{"compound": "Cd3ZnS4", "space_group": "P-43m", "method": "LDA", "enthalpy of formation [eV/atom]": -0.80}
{"compound": "monoclinic HfZr3Si3Ge", "space_group": "Pm", "method": "PBE", "enthalpy of formation [eV/atom]": -0.87}
{"compound": "monoclinic As4S3Se3", "space_group": "Cm", "system": "atomically thin sheet, 1-layer slab", "method": "PBEsol+D3(BJ)", "remark": "doubtful: it includes the strain energy of another functional's geometry", "enthalpy of formation [eV/atom]": -0.03}
{"compound": "MoGeSi", "space_group": "I4mm", "method": "PBE", "remark": "doubtful: it includes the strain energy of another functional's geometry", "enthalpy of formation [eV/atom]": -0.28}
{"compound": "monoclinic Bi3SbTe6", "space_group": "Cm", "system": "atomically thin sheet, 1-layer slab", "method": "r²SCAN+rVV10", "remark": "doubtful: it includes the strain energy of another functional's geometry", "enthalpy of formation [eV/atom]": -0.17}
{"compound": "monoclinic HfSnGe2Si4O16", "space_group": "C2", "method": "PBEsol", "remark": "doubtful: it includes the strain energy of another functional's geometry", "enthalpy of formation [eV/atom]": -2.43}
{"compound": "trigonal Nb6C2N", "space_group": "P312", "method": "optB88-vdW", "enthalpy of formation [eV/atom]": -0.78}
{"compound": "monoclinic HgZn5S4Se2", "space_group": "Cm", "method": "r²SCAN+D4", "remark": "doubtful: it includes the strain energy of another functional's geometry", "enthalpy of formation [eV/atom]": -0.83}
{"compound": "monoclinic Pt2GeSi", "space_group": "P21/m", "method": "LDA", "remark": "doubtful: it includes the strain energy of another functional's geometry", "enthalpy of formation [eV/atom]": -0.61}
{"compound": "monoclinic ScGeSbTeSe3", "space_group": "Pm", "method": "rev-vdW-DF2", "enthalpy of formation [eV/atom]": -0.72}
{"compound": "monoclinic Ti2Sn2S5Se3", "space_group": "Pm", "method": "r²SCAN+D3(BJ)", "enthalpy of formation [eV/atom]": -0.93}
{"compound": "alpha′-gallium sesquisulfide", "space_group": "Cc", "method": "LDA", "remark": "doubtful: it includes the strain energy of another functional's geometry", "enthalpy of formation [eV/atom]": -0.80, "observed": "formation enthalpy = -516 kJ/mol, or -1.07 eV/atom (298 K, thermochemical tables)"}
{"compound": "titania(B)", "space_group": "C2/m", "method": "r²SCAN", "enthalpy of formation [eV/atom]": -3.33, "observed": "TiO2 (phase not stated): formation enthalpy = -218 kcal/mol (298 K)"}
{"compound": "rhombohedral Ga2NAs", "space_group": "R3m", "method": "PET-OMAD-S (machine-learned potential)", "enthalpy of formation [eV/atom]": -0.12}
{"compound": "monoclinic gallium scandium aluminum nitride GaSc2AlN4", "space_group": "Pm", "method": "optB88-vdW", "remark": "doubtful: it includes the strain energy of another functional's geometry", "enthalpy of formation [eV/atom]": -1.47}
{"compound": "monoclinic tantalum niobium phosphide TaNb2P3", "space_group": "C2", "method": "PBEsol", "remark": "doubtful: it includes the strain energy of another functional's geometry", "enthalpy of formation [eV/atom]": -1.06}
{"compound": "orthorhombic Tl4Se3S", "space_group": "Fmm2", "method": "rev-vdW-DF2", "enthalpy of formation [eV/atom]": -0.29}
{"compound": "orthorhombic WMoSO3", "space_group": "Amm2", "method": "r²SCAN", "enthalpy of formation [eV/atom]": -1.52}
{"compound": "orthorhombic In3P2As", "space_group": "Imm2", "method": "PBEsol", "enthalpy of formation [eV/atom]": -0.20}
{"compound": "As2Se3", "space_group": "R-3m", "method": "PET-OMAD-S+D3(BJ) (machine-learned potential)", "enthalpy of formation [eV/atom]": -0.13, "observed": "As2Se3 (P21/c): formation enthalpy = -0.1785 eV/atom (powder, 298.15 K, fluorine combustion calorimetry)"}
{"compound": "cubic barium titanium tin oxide Ba4TiSn3O12", "space_group": "Im-3m", "method": "MACE-MPA-0 (machine-learned potential)", "enthalpy of formation [eV/atom]": -2.55}
{"compound": "tetragonal SrPbBa2Ti4O12", "space_group": "I4/mmm", "method": "PBE", "remark": "doubtful: it includes the strain energy of another functional's geometry", "enthalpy of formation [eV/atom]": -2.86}
{"compound": "orthorhombic yttrium nickel carbide YNiC2", "space_group": "Amm2", "method": "MACE-MPA-0 (machine-learned potential)", "enthalpy of formation [eV/atom]": -0.40}
{"compound": "In8P6AsSb", "space_group": "Cm", "method": "AM05", "enthalpy of formation [eV/atom]": -0.18}